Calculated properties

As measured, Y2O3 (Ia-3) has a formation enthalpy of -1906.7 kJ/mol. Y2O3 [P21/m] was studied in r2SCAN meta-GGA, where its E<sub>form</sub> equals -3.86 eV/atom.
In4Se3S [Cm] was studied in PET-MAD-S 1.6+D3(BJ) (machine-learned potential), where its lowest zone-centre optic mode frequency (negative when imaginary) equals 37.41 cm^-1.
Within MACE-MPA-0 (machine-learned potential), CuInSn<sub>2</sub>O<sub>6</sub> [R3] is found to have a G<sub>VRH</sub> of 45.86 GPa, an E<sub>Hill</sub> of 121.2 GPa, a C<sub>11</sub> of 236.8 GPa, a C<sub>12</sub> of 122.6 GPa, a C<sub>13</sub> of 65.77 GPa and a C<sub>33</sub> of 122.0 GPa.
PdSn<sub>4</sub>(110) surface [Ccce] (film thickness 8.6 Å) was studied in r2SCAN meta-GGA (remark: doubtful: it includes the strain energy of another functional's geometry), where its γ<sub>surf</sub> equals 0.53 J m⁻².
CsKSnCl<sub>6</sub>(110) surface [F-43m] (film thickness 14.9 Å) was studied in DFT (PBE), where its γ<sub>surf</sub> equals 0.06 J m⁻².
Within RPBE, ordered NiGe<sub>0.5</sub>Si<sub>0.5</sub>(010) surface [P2<sub>1</sub>/m] (film thickness 6.8 Å) is found to have a calculated band gap of 0.00 eV.
A sheet of Ge3Bi3Sb2AsSe12 was studied in SevenNet-l3i5+D3(BJ) (machine-learned potential) (remark: doubtful: the cell and its end members may not have kept one structure), where its mixing enthalpy ΔH<sub>mix</sub> with respect to GeBiSbSe<sub>4</sub> and GeBiAsSe<sub>4</sub> in the same 2D structure equals -4.333 meV per atom.
Within r2SCAN meta-GGA, Cr [Im-3m] is found to have an average DOS within approximately ±0.2 eV of the Fermi level of 0.610 states/eV per atom and an average Fermi velocity of 5.758 10⁵ m/s.
Within DFT (PBEsol), In3GaP4 [Pmm2] (under +1.5% of biaxial strain in the (001) plane) is found to have a cell parameter a of 4.134 angstrom, a unit cell dimension b of 8.286 angstrom and a c-axis lattice parameter of 5.677 angstrom.
K<sub>4</sub>HfCS<sub>6</sub>(010) surface [Imm2] (film thickness 17.0 Å) was studied in rSCAN (remark: doubtful: it includes the strain energy of another functional's geometry), where its γ<sub>surf</sub> equals 0.25 J m⁻².
Within SevenNet-l3i5 (machine-learned potential), a chlorine-for-sulfur substitution (Cl<sub>S</sub>) (next to 3 Mo) in MoVS<sub>4</sub> [P-6m2] (substitution level 1/16) (remark: doubtful: it includes the strain energy of another functional's geometry) is found to have an energy of substitution of 0.34 eV.
RbFe<sub>2</sub>Bi<sub>2</sub> [I4/mmm] was studied in DFT (PBEsol), where its average DOS within approximately ±0.2 eV of the Fermi level equals 0.472 states/eV per atom, its spin polarization near E<sub>F</sub> equals 10.88 % and its largest atomic spin magnetic moment equals 2.252 μB.
Within PBE0@PBE, a 2D sheet of Sb<sub>2</sub>STe<sub>2</sub> [R3m] (2 layers thick) (remark: doubtful) is found to have an EA of 3.48 eV.
Within SevenNet-l3i5 (machine-learned potential), the (100) surface of KZn2Ga2 [P4/nmm] (8.9 Å film) is found to have a γ<sub>surf</sub> of 0.35 J m⁻².
Experimentally, ScNbO4 (P2/c) has an optical gap of 4.8 eV (from a fit with excitons, not a Tauc plot, at room temperature, by diffuse reflectance, on a powder). Within DFT (PBE), the (001) surface of ScNbO4 [I41/a] (8.0 Å film) is found to have a calculated band gap of 3.32 eV.
Within HSE06@PBE, BAlNP [R3m] is found to have a calculated band gap of 1.55 eV.